Computed values

When cubic CsPbBr3 in Pm-3m (-1.5% uniaxial strain along [001]) is calculated with r2SCAN meta-GGA, the cell volume per atom is 41 A^3/atom. In experiments on unstrained CsPbBr3 (Pm-3m), the volume is 40.45 Å³/atom (diffraction).

When W2AlInO8 in Cm is calculated with HSE12s, the computed band gap is 2.1 eV.